Calculated properties

Task: estimate the DFT (PBE) result for the (112) C11b Ni2Ta surface (without spin polarization).
Answer: surface energy 2.4 J/m²

Task: estimate the HSE06 hybrid DFT result for InBaCsTe3 [Cmcm].
Answer: calculated least direct gap 1.49 eV

Task: estimate the DFT (PBE) result for the NH-bridged Si dimer with Br on the left atom and F on the right.
Answer: strain and crowding energy 0.28 eV per dimer and ionisation energy 5.17 eV

Task: estimate the r2SCAN+rVV10 result for In2Te5(I) [Cc].
Answer: calculated band gap 1.0 eV

Task: estimate the r2SCAN+rVV10 result for SnGaBaH [P3m1].
Answer: formation energy -0.6 eV per atom

Task: estimate the DD-r2SCANH with spin-orbit coupling result for RbAl(SO4)2 (aluminum rubidium sulfate) [P-3m1].
Answer: calculated band gap 10.6 eV

Q: What does our DFT code (r2SCAN) give for GaAs, doped with 10^17 cm⁻³ Sn, grown at 800 °C with anion share 0.5?
A: The log10 of the holes per cm³ is 7.258, the acceptor level is 0.0916 eV and the supersaturation is -0.446 eV.

Task: estimate the r2SCAN meta-GGA result for ZnCuThGe2 [I-4m2].
Answer: formation energy -0.4 eV per atom

Task: estimate the r2SCAN meta-GGA result for hafnium tin carbide MAX phase [P6_3/mmc].
Answer: formation energy -0.8 eV per atom

Task: estimate the DFT (PBE) result for BaReRuP2 [I-4m2].
Answer: formation energy -0.7 eV per atom

Q: What does VASP (PBEsol) give for Si, doped with 10^18 cm⁻³ B and 10^19 cm⁻³ C, grown at 1000 °C?
A: The log10 of the holes per cm³ is 17.96, the log10 of the solubility per cm³ is 19.91 and the supersaturation is 1.03 eV.

Q: What does r2SCAN meta-GGA give for Ga3IrSc3Si2 [P-62m]?
A: The density is 6.47 g/cm³, the energy above competing phases is 9 meV/atom, the cohesive energy is 4.95 eV/atom and the states at Fermi level is 0.24 per eV per atom.

Task: estimate the r2SCAN meta-GGA result for AgYSe2 [P2_12_12_1].
Answer: formation energy -1.4 eV per atom

Q: What does VASP (LDA) give for Cd knocked out of GaSb at −2.5% strain?
A: The displacement threshold is 6.78 eV, the least electron energy that displaces is 274 keV, the energy of the Frenkel pair is 2.54 eV and the barrier against return is 0.312 eV.

Q: What does a fit to the RPA's screening (on r2SCAN's bands) give for LaOI (lanthanum oxide iodide) [P4/nmm]?
A: The inverse range of the screening is 1.27 Å⁻¹.

Q: What does r2SCAN meta-GGA give for Zn3(BO3)2 (trizinc diborate) [Pnnm]?
A: The volume is 9 Å³ per atom.
As measured, Zn3(BO3)2 (Cc) has a volume of 11.16 Å³/atom (diffraction).

Task: estimate the DFT code (r2SCAN) result for BP (dopant: Be, doping density: 10^19.3/cm³, growth: 1100 °C at anion share 1).
Answer: log10 of the holes per cm³ 19.30, acceptor level 0.0727 eV, log10 of the compensating charge per cm³ 14.95, log10 of the solubility per cm³ 18.22 and supersaturation 0.457 eV

Task: estimate the r2SCAN+rVV10 result for PdZnF6 [R-3].
Answer: formation energy -1.9 eV per atom

Q: What does r2SCAN meta-GGA give for příbramite (copper antimony diselenide) [Pnma]?
A: The formation energy is -0.2 eV per atom.
When CuSbSe2 (Pnma) is measured, the formation enthalpy is -98.4 kJ/mol, or -0.255 eV per atom (at 298 K, by electromotive force measurements).

Q: What does HSE06 hybrid DFT give for PbBaO2 [Pbcm]?
A: The calculated band gap is 3.2 eV.

Task: estimate the r2SCAN+rVV10 result for the (10-14) V2CN surface [R-3m].
Answer: surface energy 1.6 J/m²

Q: What does r2SCAN+rVV10 give for WO2Cl2 (tungstyl chloride) [Cc]?
A: The density is 4.62 g/cm³, the energy above competing phases is -18 meV/atom and the cohesive energy is 5.16 eV/atom.
Experimentally, WO2Cl2 (orthorhombic) has a density of 4.67 g/cm³ (298 K).

Q: What does r2SCAN meta-GGA give for AlPdBa [P4/nmm]?
A: The formation energy is -0.6 eV per atom.

Q: What does r2SCAN meta-GGA give for TaMgN2 [P6_3/mmc]?
A: The density is 9.37 g/cm³, the energy above competing phases is 68 meV/atom, the cohesive energy is 6.11 eV/atom and the states at Fermi level is 0.22 per eV per atom.